{"compound": "TaSnS4", "space_group": "C2/m", "system": "sheet, 5 layers", "method": "rVV10", "average nearest-neighbor distance ⟨d_NN⟩ [Å]": 2.505, "thickness excluding van der Waals radii [Å]": 25.78, "mean layer spacing [Å]": 5.713}
{"compound": "orthorhombic B5N4P", "space_group": "Imm2", "system": "Si substitutional on N (site 2 of 2), sublattice concentration 1/20", "method": "DFT (r2SCAN)", "substitutional energy [eV]": 7.78}
{"compound": "orthorhombic ordered Hg0.25Zn0.75S0.25Te0.75", "space_group": "Amm2", "system": "(0 1 0) slab, 12.7 Å thick film", "method": "HISS", "calculated minimum direct energy gap [eV]": 1.289}
{"compound": "hexagonal TiRhP", "space_group": "P-62m", "method": "MS-PBEl", "remark": "doubtful: it includes the strain energy of another functional's geometry", "formation energy per atom [eV/atom]": -1.13}
{"compound": "ZrSnS2Te2", "space_group": "P3m1", "system": "W substituting for Sn (next to 6 Te), 1 in 8", "method": "rVV10", "mean density of states in a window of roughly ±0.4 eV centred on E_F [states/eV per atom]": 0.429}
{"compound": "monoclinic NbMo2S5Se", "space_group": "Cm", "system": "sheet, 1 monolayer", "method": "PET-OMAD-S (machine-learned potential)", "remark": "doubtful: it includes the strain energy of another functional's geometry", "formation energy per atom [eV/atom]": -0.98}
{"compound": "CaY2AlO", "space_group": "P4/mmm", "method": "optPBE-vdW", "mean density of states in a window of roughly ±0.4 eV centred on E_F [states/eV per atom]": 0.448}
{"compound": "tetragonal ScGeTe", "space_group": "P4/nmm", "method": "r2SCAN+SOC", "remark": "doubtful: it includes the strain energy of another functional's geometry", "formation energy per atom [eV/atom]": -0.87}
{"compound": "monoclinic La8AgCu2", "space_group": "C2/m", "system": "(1 1 0) slab, 9.9 Å thick film", "method": "N12", "mean density of states in a window of roughly ±0.2 eV centred on E_F [states/eV per atom]": 1.617}
{"compound": "monoclinic PtNi2Ag3O6", "space_group": "C2/m", "method": "DFT-PBEsol", "longitudinal sound speed in the polycrystalline material [km/s]": 4.944, "transverse sound velocity v_t of the polycrystalline aggregate [km/s]": 2.083, "Debye characteristic temperature from elastic data [K]": 306.9}
{"compound": "cubic PuRh2", "space_group": "Fd-3m", "system": "Ni substitutional on Rh, sublattice concentration 1/16", "method": "DFT (LDA)", "mean density of states in a window of roughly ±0.4 eV centred on E_F [states/eV per atom]": 2.186, "electron spin polarization in an energy window around E_F [%]": 73.61, "M_tot per cell [μ_B]": 38.16, "largest on-site spin moment [μ_B]": 4.699}
{"compound": "tetragonal Ag2ZnAlTe4", "space_group": "I-4", "method": "DFT (r2SCAN)", "lattice parameter along the a axis [Å]": 6.316, "c [Å]": 12.14}
{"compound": "orthorhombic ordered InP0.25As0.75", "space_group": "Pmn2_1", "system": "(0 1 0) slab, 17.1 Å thick film", "method": "DFT (r2SCAN)", "IP [eV]": 5.12}
{"compound": "cubic CoAl", "space_group": "P2_13", "method": "PBEsol+DMFT", "largest lasting magnetic moment of any d shell in the paramagnetic regime [μ_B]": 0.225, "max. d-shell μ_inst [μ_B]": 1.351}
{"compound": "tetragonal Al3N2As", "space_group": "I-4m2", "system": "Se substitutional on As, -0.75% biaxial strain in the (001) plane (indexed on the ordered cell), 11.1% Se doping", "method": "vdW-DF-cx", "mean density of states in a window of roughly ±0.4 eV centred on E_F [states/eV per atom]": 0.135}
{"compound": "rhombohedral ordered In0.5Al0.5N", "space_group": "R3m", "system": "neutral In-on-Al antisite defect (site 2 of 2), 32-atom simulation cell", "method": "DFT (r2SCAN)", "mean outward relaxation of the nearest neighbours around the defect [Å]": 0.178, "maximum atomic displacement in the host lattice [Å]": 0.224}
{"compound": "tetragonal Ti2Pd3Ag", "space_group": "P4/mmm", "method": "DFT-PBEsol", "lowest zone-center optical phonon frequency (negative if imaginary) [1/cm]": 73.04}
{"compound": "orthorhombic ZnTeMoO6", "space_group": "P2_12_12", "system": "vanadium substitutional on Mo, sublattice concentration 1/4", "method": "rVV10", "remark": "doubtful: the cell isn't fully relaxed", "M_tot per cell [μ_B]": 1, "largest on-site spin moment [μ_B]": 0.122}
{"compound": "hexagonal SrLa2Ag6", "space_group": "P6/mmm", "method": "DFT-PBEsol", "mean atomic volume [Å3/atom]": 24.2}
{"compound": "LaAuCu2", "system": "(11-20) film, film thickness ~9 Å, plane indexed on the ordered lattice, Pt replacing the outermost Au atoms", "method": "DFT-PBEsol", "electron work function [eV]": 3.69}
{"compound": "hexagonal FePt3", "space_group": "P6_3/mmc", "system": "neutral vacancy on the Fe sublattice, Pt-rich limit, 24-atom supercell", "method": "vdW-DF2", "remark": "doubtful: it includes the strain energy of another functional's geometry", "energy of formation [eV]": 0.03}
{"compound": "tetragonal NiFe", "space_group": "P4/nmm", "system": "(1 0 0) slab, 4.9 Å thick film", "method": "DFT-PBEsol", "average nearest-neighbor distance ⟨d_NN⟩ [Å]": 2.404, "slab thickness d between the centres of the outermost atoms [Å]": 3.534, "shortest interatomic distance d_min [Å]": 2.398}
{"compound": "Mn5Fe", "system": "(010) film, thickness t ≈ 11 Å", "method": "HISS", "remark": "doubtful: the run may have ended in a false, metastable or unconverged electronic or spin state", "electron work function [eV]": 3.29}
{"compound": "SrRhCoAs2", "space_group": "I-4m2", "system": "(100) surface, 7.8 Å film", "method": "hybrid DFT (HSE06)", "mean density of states in a window of roughly ±0.2 eV centred on E_F [states/eV per atom]": 0.342}
{"compound": "InLuO3", "space_group": "Cmcm", "method": "DFT-PBEsol", "calculated band-gap energy [eV]": 2.39}
{"compound": "wurtzite ZnS", "system": "Sb substitutional on Zn, doped with 25% antimony", "method": "hybrid DFT (HSE06)", "calculated energy separation between the highest filled and lowest empty states [eV]": 0.000}
{"compound": "YCo2BGe", "system": "(100) film, about 7 Å thick (on the ordered crystal's own axes), with Cu for the outermost Co", "method": "DFT (r2SCAN)", "mean density of states in a window of roughly ±0.2 eV centred on E_F [states/eV per atom]": 0.679}
{"compound": "SrCrMn2F8", "space_group": "Cmmm", "method": "DFT-PBEsol", "remark": "not the ground state", "incompressibility [GPa]": 70}
{"compound": "D019 Fe3Ga", "space_group": "P63/mmc", "experiment": "Fe3Ga (Fm-3m): ordered moment = 1.7 μB (for Fe)", "method": "hybrid DFT (HSE06)", "mean density of states in a window of roughly ±0.4 eV centred on E_F [states/eV per atom]": 0.396, "electron spin polarization in an energy window around E_F [%]": -42.97, "largest on-site spin moment [μ_B]": 2.872}
{"compound": "tetragonal SrPt2GaGe", "space_group": "P4/nmm", "method": "hybrid DFT (HSE06)", "mean density of states in a window of roughly ±0.4 eV centred on E_F [states/eV per atom]": 0.464}
{"compound": "Pb4SnS5", "space_group": "I4/m", "system": "(110) surface, 6.6 Å film", "method": "EV93", "IP [eV]": 3.71}
{"compound": "monoclinic MgIn2", "space_group": "C2/c", "system": "(0 0 1) slab, 6.9 Å thick film", "method": "DFT (r2SCAN)", "electron work function [eV]": 4.00}